Simulation summary

formula, space group, case, method, remark, result, expt.
O2PbSSn, #123, -, MACE-MPA-0 (machine-learned potential), -, energy of formation -0.96 eV/atom, -
ordered Mg0.75Zn0.25O, #12, biaxially strained by +1.5% in the (001) plane, PBE, without LO-TO splitting, top optical phonon 529 cm-1, -
ordered W0.6Mo0.4C, #8, biaxially strained by +1.5% in the (100) plane, PBEsol, -, volume 10.5 Å³/atom, -
As2GaIn6P5, #107, -, PET-OMat-S (machine-learned potential), without LO-TO splitting, top optical phonon 285 cm-1, -
NbO8Si2Y, #82, -, mBJ, -, computed smallest direct gap 3.512 eV, -
EuMnCoAs2, I-4m2, +2.4% uniaxial strain along [110], SevenNet-0 (machine-learned potential), -, "energy relative to the unstrained cell 2.124 meV/atom; uniaxial stress, positive in tension 1.595 GPa", -
CuP2Se6V, #5, -, HSEsol, -, net moment 0.20 μB/atom, -
ordered Hf0.5Zr0.5O2, #59, under uniaxial strain of +0.5% in the [100] direction, LDA, doubtful, hole mass (harmonic mean over directions) 1.162 m_e, -
C3Ge3Si4Sn2, #156, -, vdW-DF-cx, doubtful: it includes the strain energy of another functional's geometry, energy of formation 0.14 eV/atom, -
Ni, Im-3m, -, PBE, -, volume 11.0 Å³/atom, Ni (Fm-3m): volume 10.94 Å³/atom (diffraction)
ordered GaP0.5Sb0.5, #166, -, LDA, -, volume 19.4 Å³/atom, -
ordered Si0.5Ge0.5, #119, biaxially strained by -2.4% in the (001) plane, PBEsol, -, strain normal to the (001) plane 1.849 %, -
K3Cl2I, P-6m2, at 6 GPa, PBE, -, hole mass (harmonic mean over directions) 0.756 m_e, -
Ge2O6Zr, #21, constrained to the TiGe2O6 lattice, PBE, doubtful, mean distance to the nearest neighbour 1.760 Å, -
AlAs2Ga2Sb, #156, under uniaxial strain of +0.5% in the [11-20] direction, r2SCAN, -, lowest optical phonon at the zone centre (negative if imaginary) 50.42 cm⁻¹, -
B8CrMo, #12, biaxially strained by +3% in the (010) plane, PBEsol, -, longest distance from Mo to its first shell of neighbours 2.329 Å; strain normal to the (010) plane -1.204 %, -
Cu2InScO4, P-3m1, -, HSE06, -, computed smallest direct gap 2.710 eV, -
CaLiP, #189, biaxially strained by +2% in the (0001) plane, PET-OMAD-S+D3(BJ) (machine-learned potential), -, "energy relative to the unstrained cell 4.577 meV/atom; mean in-plane stress, positive in tension 2.025 GPa", -
yttrium tantalate, #115, P = 4 GPa, HSEsol, -, computed smallest direct gap 4.298 eV, "YTaO4 (C2/c) at ambient pressure: optical gap 5.0 eV (single crystal, absorption edge from Tauc plots of polarized transmittance)"
W2Mo2Te5SSe2, Cm, +1.2% biaxial strain in the (100) plane, rVV10, -, "hole mass (harmonic mean over directions) 1.197 m_e; energy relative to the unstrained cell 3.441 meV/atom; mean in-plane stress, positive in tension 1.855 GPa", -
Ga3P2Sb, #156, -, LDA, -, volume 22.2 Å³/atom, -
CdZnO2, P3m1, "-1.5% biaxial strain in the (0001) plane, other dimensions held", LDA, -, "energy relative to the unstrained cell 5.282 meV/atom; mean in-plane stress, positive in tension -4.308 GPa", -
CuNb, #221, -, r2SCAN, doubtful, density of states within about 0.2 eV of the Fermi level 0.547 states/eV per atom, -
Al2I2P2Zn, #1, -, rVV10, doubtful: it includes the strain energy of another functional's geometry, energy relative to the C2 order with 50% unlike pairs 9.631 meV/atom, -
GeO8SiZr2, #82, biaxially strained by +3% in the (110) plane, GW (G0W0@PBE), -, computed band gap 5.50 eV, -
ordered CoGe0.25Si0.75, #146, applied [11-20]–[0001] shear of +3.38%, PBEsol, -, computed band gap 0.00 eV, -
Fe3GaTa2, #194, -, PET-OMat-S (machine-learned potential), without LO-TO splitting, top optical phonon 358 cm-1, -
ferroelectric lithium niobate, -, -, PBE, -, computed band gap 3.51 eV, band gap 4.0 eV (trigonal)
face-centered cubic silver, -, -, PBEsol, -, "density of states within about 0.2 eV of the Fermi level 0.263 states/eV per atom; mean Fermi velocity 14.21 10⁵ m/s; Drude plasma energy (mean over directions) 9.208 eV; resistivity times mean free path, ρλ (mean over directions) 8.358 10⁻¹⁶ Ω m²", plasma energy 9.1 eV (Drude model parameter)
Sc2InAl3Mg3O12, Cm, -, r2SCAN, -, mean electron mass 0.43 m_e, -
cubic SrTiO3, Pm-3m, +2.4% biaxial strain in the (001) plane, PBEsol, -, computed band gap 1.73 eV, unstrained SrTiO3 (Pm-3m): band gap 3.2 eV (bulk)
chromium diselenide, -, "two-dimensional structure, in-plane uniaxial ε = +2%, ⊥ shortest lattice translation", LDA (VWN), -, net moment 0.71 μB/atom, -